First-principles data

crystal, space group, case, theory, result, lab value
antifluorite Mg2Ge, Fm-3m, -, TPSS, lowest optical phonon at the zone centre (negative if imaginary) 208.5 cm⁻¹, -
GeSn, P63/mmc, -, r²SCAN, lowest optical phonon at the zone centre (negative if imaginary) 64.98 cm⁻¹, -
pyrite-type RuS2, Pa-3, -, rev-vdW-DF2, lowest optical phonon at the zone centre (negative if imaginary) 173.9 cm⁻¹, -
PbSnSSe, Pmm2, -1.5% biaxial strain in the (001) plane, PBE, lowest optical phonon at the zone centre (negative if imaginary) 42.42 cm⁻¹, -
PdPt2, P-3m1, at the lattice parameters of PdNi2, EAM (force field), lowest optical phonon at the zone centre (negative if imaginary) 73.48 cm⁻¹, -
Cd4S3Te, P3m1, -, PBEsol, lowest optical phonon at the zone centre (negative if imaginary) 23.19 cm⁻¹, -
NaBiTi2O6, R3, -, PBE, lowest optical phonon at the zone centre (negative if imaginary) 94.72 cm⁻¹; mean electronic relative permittivity 6.431; long-wavelength refractive index (mean over directions) 2.536; birefringence (extraordinary less ordinary index) -0.260, "Na0.5Bi0.5TiO3 (alloy, R3c): refractive index = 2.346 (film, at 2066 nm, ellipsometry)"
MgO2Zn, Pmc21, -0.8% [100] uniaxial strain, PBEsol, lowest optical phonon at the zone centre (negative if imaginary) 94.96 cm⁻¹, -